Simulation summary

1. FeNb2O6 (space group P42/mnm): PBEsol magnetic moment per atom 0.44 μ_B/atom
2. rhombohedral LuNi2TaO6 (space group R3): PBEsol+U magnetic moment per atom 0.00 μ_B/atom
3. orthorhombic Pd3Ni4 (space group Imm2), ferromagnetically ordered: HSE06 magnetic moment per atom 0.68 μ_B/atom
4. orthorhombic SrCuO2 (space group Cmcm): HISS magnetic moment per atom 0.25 μ_B/atom
5. trigonal NdAlSi2 (space group P-3m1), (0001) biaxial strain, ε = +0.8%: PBEsol magnetic moment per atom 0.85 μ_B/atom
6. fct CoPt, uniaxially strained by +1% along [001]: PBEsol+SOC magnetic moment per atom 1.06 μ_B/atom; vs experiment: unstrained CoPt (P4/mmm): net moment 1.2 μB/atom
7. orthorhombic VCo4Ga3 (space group Cmmm), ordered Cmmm structure with 33% unlike-atom pairs: PBEsol magnetic moment per atom 0.25 μ_B/atom
8. cubic MnIr2Ge (space group Fm-3m): vdW-DF2 magnetic moment per atom 1.23 μ_B/atom
9. trigonal CoAu2In2 (space group P-3m1): LDA magnetic moment per atom 0.34 μ_B/atom
10. Ni2SbAsO8 (space group Imm2): PBEsol magnetic moment per atom 0.16 μ_B/atom
11. tetragonal Fe2Pd3Au (space group P4/mmm), ferromagnetically ordered: PBEsol magnetic moment per atom 1.14 μ_B/atom
12. Co2SbO6 (space group P-31m): r2SCAN-L magnetic moment per atom 0.11 μ_B/atom